According to DFT (PBEsol), Sr2ZrSnO6 [P4/mmm] has a calculated min. direct gap of 3.049 eV.

According to HSE06 hybrid DFT, Mg₂Cd₄S₃Se₃ [P3m1, no. 156] has a calculated min. direct gap of 2.010 eV.

At the DFT-LDA level, KYS2 [R-3m] shows a calculated min. direct gap of 2.727 eV.

According to HSE06@PBE, GaAlN2 [P3m1] (-0.5% biaxial strain in the (0001) plane) has a calculated min. direct gap of 4.232 eV.

According to HSE06@PBE, tetragonal ZrO₂ (+1.2% (001) biaxial strain) has a calculated min. direct gap of 5.949 eV. Measurements on ZrO2 (tetragonal, P42/nmc) find a smallest direct gap of 5.87 eV (film, nanostructure, 5 nm layers in Al2O3 nanolaminate, Al2O3 absorption subtracted, optical transmission and reflection).

According to HSE06@PBE, In₄SeS₃ [Pm, no. 6] has a calculated min. direct gap of 2.099 eV.

At the HSE06@PBE level, the tin lead zirconium oxide Sn₂PbZrO₆ [Fm3̄m, no. 225] shows a calculated min. direct gap of 2.857 eV.

According to r2SCANh, Cd4HgTe5 [R3m] has a calculated min. direct gap of 1.100 eV. Experiment gives Cd4HgTe5 (alloy, F-43m) a band gap of 1.05 eV (300 K, optical transmission).

At the DFT-LDA level, anatase TiO₂ (+3% (001) biaxial strain) shows a calculated min. direct gap of 2.240 eV. In the lab, unstrained TiO2 (anatase, I41/amd) shows a smallest direct gap of 3.5 eV.

According to DFT-LDA, GeBi3SbTe7 [P3m1] (-2.4% uniaxial strain along [11-20]) has a calculated min. direct gap of 0.251 eV.

According to PBE0@PBE, Cd₂Zn₂STe₃ [Cm, no. 8] (with the lattice vectors of Mg₂Zn₂STe₃) has a calculated min. direct gap of 2.062 eV.

At the DFT (PBEsol) level, the cerium hafnium oxide Ce₂HfO₆ [Immm, no. 71] (+1% axial strain in the [100] direction) shows a calculated min. direct gap of 2.000 eV.

According to GLLB-SC, Mg₂Cd₂Se₃Te [Cm, no. 8] has a calculated min. direct gap of 2.178 eV.

At the DFT-LDA level, monoclinic WO3 [P21/c] (+1% uniaxial strain along [010]) shows a calculated min. direct gap of 1.107 eV. Experiment gives unstrained WO3 (P21/c) a smallest direct gap of 3.5 eV (direct optical gap, photoelectrochemical).

At the PBE0@PBE level, the magnesium mercury zinc selenide Mg₂HgZnSe₄ [Cm, no. 8] shows a calculated min. direct gap of 2.625 eV.

According to DFT (PBEsol), SrTi2SnO6 [P4/mmm] has a calculated min. direct gap of 1.606 eV.